DFT (r2SCAN) run on hexagonal Ti3Mo3Ge2Si [No. 189], -2% axial strain in the [0001] direction finished: calculated E_gap = 0.00 eV
rev-vdW-DF2 run on tetradymite-type Te2Bi2Se [No. 166] (remark: without LO-TO splitting) finished: ω_max(Γ) = 146 cm-1 [measured: highest zone-centre phonon 154.6 cm⁻¹ (ordered tetradymite, quintuple layers Te-Bi-Se-Bi-Te, single crystal, 10 K, Raman scattering)]
hybrid DFT (HSE06) run on cubic LuCu4In [No. 216], (001) in-plane biaxial strain of +3.6% (remark: without LO-TO splitting) finished: ω_max(Γ) = 244 cm-1
vdW-DF-cx run on orthorhombic BaCdAu2Zn [No. 22] finished: average volume per atom = 23.7 Å³/atom
HISS run on cubic ScHfMo4 [No. 216] (remark: without LO-TO splitting) finished: ω_max(Γ) = 314 cm-1
SOGGA run on InAl3P3Sb [Amm2], on the lattice of GaAl3P3Sb (remark: without LO-TO splitting) finished: ω_max(Γ) = 431 cm-1
TPSS run on Hf3TiIn [Imm2] finished: density of electronic states g(E) within roughly 0.2 eV on either side of the Fermi level = 1.099 states/eV per atom
DFT (r2SCAN) run on orthorhombic In5Sb3Te3 [No. 25] finished: softest optical mode frequency at q = 0 (negative if unstable) = 23.88 cm-1
HISS run on LiGaSe2 [I-42d] finished: calculated smallest valence-to-conduction band gap at the same k-point = 3.600 eV [measured: band gap 3.4 eV (powder, optical band gap)]
hybrid DFT (HSE06) run on monoclinic Ba2SrIn2As4 [No. 12] finished: formation enthalpy = -0.99 eV/atom
DFT (r2SCAN) run on half-Heusler LiMgP [No. 216] finished: formation enthalpy = -0.91 eV/atom
r²SCAN+SOC run on La2AgIn3 [Cm] finished: density of electronic states g(E) within roughly 0.2 eV on either side of the Fermi level = 0.667 states/eV per atom